First-principles data

| formula | symmetry | system | experiment | method | remark | result |
|---|---|---|---|---|---|---|
| Al4 As4 Ga1 Sb1 | R3m, No. 160 | - | - | PBEsol | - | lattice constant a 4.076 angstrom; lattice parameter c 49.92 angstrom; mass density 4.155 g/cm^3; mean nearest-neighbour (NN) spacing 2.471 angstrom; minimum atomic pair distance r_min 2.445 angstrom |
| Br1 Cl1 Mg1 Na4 Te2 | I4mm, No. 107 | - | - | r²SCAN | - | orientationally averaged effective hole mass (harmonic average) 0.551 m0 |
| ordered Ge0.375Si0.625 | Cmm2, No. 35 | neutral vacant Ge site (next to 1 Ge and 3 Si), 32-atom simulation cell | - | r²SCAN | - | theoretical electronic gap between occupied and empty levels 0.000 eV |
| aluminum nitride | - | (11-20) slab, 4.7 Å thin film | bulk AlN (wurtzite, P63mc): band gap = 6.28 eV (300 K) | HSE06@PBE | - | theoretical lowest direct bandgap 3.294 eV |
| scheelite-type NaO4I | - | (0 0 1) slab, 5.7 Å thin film | - | HSEsol | - | ionization potential 9.55 eV |
| PbGeCSi | P3m1 | Sb substituting for Ge, 11.1% Sb | - | PBEsol | - | density of states N(E) averaged over approximately E_F ± 0.4 eV 0.186 states/eV per atom |
| As3 In5 P1 Sb1 | R3m, No. 160 | - | - | PBEsol | - | cell volume per atom 28.9 Å^3/atom |
| tetratantalum hafnium pentacarbide | R-3m, No. 166 | - | - | PBEsol | - | density of states N(E) averaged over approximately E_F ± 0.4 eV 0.283 states/eV per atom |
| SnBiSbTe4 | C2/m | - | - | rVV10 | doubtful: the gap is so narrow that the bands may be inverted | orientationally averaged effective hole mass (harmonic average) 0.081 m0 |
| ordered InSe0.75S0.25 | P3m1, No. 156 | neutral vacant In site (site 2 of 4), 32-atom simulation cell | - | PBE+D3(BJ) | - | mean radial displacement of the defect's first coordination shell (positive outward) -0.755 angstrom; maximum atomic displacement in the host lattice 1.335 angstrom |
| Cd1 Hg1 S1 Se1 | R3m, No. 160 | Sb-on-Hg substitution, ε_biaxial = -3%, strain plane (0001) in the ordered-cell basis, doping level 1/7 | - | PBEsol | - | lattice constant a 4.110 angstrom; lattice parameter c 21.83 angstrom; average nearest-neighbor distance at the 4-coordinate dopant site 2.670 angstrom; atomic volume change ΔΩ/Ω_0 2.466 % |
| copper(II) selenide | Pmmn, No. 59 | 2D form, 3 layers thick | - | r²SCAN+rVV10 | - | vacuum work function 5.14 eV |
| Fe1 Ni1 Pt1 | P3m1, No. 156 | (0001) biaxial strain, ε_∥ = -1% | - | PBEsol | - | density of states N(E) averaged over approximately E_F ± 0.4 eV 0.932 states/eV per atom; spin polarization near the Fermi level -54.29 %; maximum site-projected spin moment 2.839 Bohr magnetons |
| zirconium germanate | Cmmm, No. 65 | neutral antisite Zr on the Ge sublattice, relative to the pure elements, supercell of 24 atoms | - | MS2 | doubtful: it includes the strain energy of another functional's geometry | ΔE_f -5.34 eV |
| Pt2GeSi | Pmma | (100) surface, 7.5 Å film | - | PBE | - | surface energy 0.62 J m-2 |
| ZnTe | F-43m | (110) surface, 10.9 Å film | ionisation energy = 5.76 eV ((110) face) | PBEsol | - | ionization potential 5.23 eV |
| Co1 Ni2 Si6 | P-3m1, No. 164 | (10-10) slab, 9.9 Å thin film | - | r²SCAN | - | vacuum work function 4.90 eV |
| Mn1 Te2 Zn1 | Pnnm, No. 58 | (0 0 1) slab, 4.2 Å thin film | - | LDA | - | mean nearest-neighbour (NN) spacing 2.693 angstrom; slab thickness d between the centres of the outermost atoms 3.004 angstrom; minimum atomic pair distance r_min 2.677 angstrom |
| WMoO6 | Pmn21 | sheet, 2 layers | - | HSE06@PBE | - | theoretical E_g 2.97 eV |
| C1 N3 Sc4 | Pm-3m, No. 221 | - | - | PBE | doubtful: it includes the strain energy of another functional's geometry | ΔE_f -1.47 eV atom⁻¹ |
| In1 N3 Sc2 | P-3m1, No. 164 | S-on-N substitution (next to 3 In and 3 Sc), on 1 of 12 sublattice sites | - | PBE | - | substitution energy 1.39 eV |
| 3R-Nb2CS2 | - | Ta-on-Nb substitution, with 25% tantalum | - | PBE+D3(BJ) | - | lattice constant a 3.253 angstrom; lattice parameter c 25.05 angstrom; average nearest-neighbor distance at the 6-coordinate dopant site 2.348 angstrom; atomic volume change ΔΩ/Ω_0 0.435 % |
| ordered GaTe0.5Se0.5 | P-6m2, No. 187 | neutral vacant Te site, relative to the pure elements, supercell of 32 atoms | - | r²SCAN+D3(BJ) | doubtful: it includes the strain energy of another functional's geometry | ΔE_f 2.69 eV |
| D022 TaGa3 | - | - | - | PBE | - | ΔE_f -0.17 eV atom⁻¹ |
| Cd4SnSiO8 | F-43m | - | - | PBEsol | - | cell volume per atom 12.9 Å^3/atom |
| Al2 As1 In3 Sb4 | R3m, No. 160 | - | - | PET-OMat-S (machine-learned potential) | - | cell volume per atom 32.5 Å^3/atom |
| vacancy-ordered double perovskite cesium tellurium bromide | Fm-3m, No. 225 | - | - | PBEsol | - | mean electronic dielectric constant ε_∞ 4.231; long-wavelength refractive index n_∞ averaged over polarisation directions 2.057; Δn (n_e − n_o) 0.000 |
| Cd1 O3 Zn2 | P3m1, No. 156 | Ga-on-Cd substitution, on 1 of 4 sublattice sites | - | PBE+D3(BJ) | doubtful: it includes the strain energy of another functional's geometry | substitution energy -2.07 eV |
| Fe3 In1 O6 | R3, No. 146 | - | - | PBEsol | - | maximum site-projected spin moment 3.751 Bohr magnetons |
| Cd2 Mg1 O4 Zn1 | Pm, No. 6 | Y-on-Mg substitution, on 1 of 4 sublattice sites | - | r²SCAN | - | lattice constant a 5.490 angstrom; cell length b 3.445 angstrom; lattice parameter c 6.088 angstrom; average nearest-neighbor distance at the 4-coordinate dopant site 2.150 angstrom; atomic volume change ΔΩ/Ω_0 2.991 % |
| C7 Si6 Sn1 | R3m, No. 160 | B-on-C substitution (site 4 of 7), with 14.3% boron | - | PBE | - | lattice constant a 3.178 angstrom; lattice parameter c 55.80 angstrom; average nearest-neighbor distance at the 4-coordinate dopant site 2.024 angstrom; atomic volume change ΔΩ/Ω_0 2.964 % |
| C3 Pb1 Si3 Sn1 | Pm, No. 6 | - | - | PET-OMAD-S (machine-learned potential) | - | shear modulus (VRH average) 28.86 GPa; Young's modulus E in the Hill approximation 78.36 GPa; highest Γ-point phonon frequency of the simulation cell 831.2 cm-1; polycrystalline Poisson's ratio ν (Hill average) 0.358; longitudinal sound velocity v_l (polycrystalline) 4.639 km s⁻¹; shear sound speed (polycrystalline) 2.184 km s⁻¹ |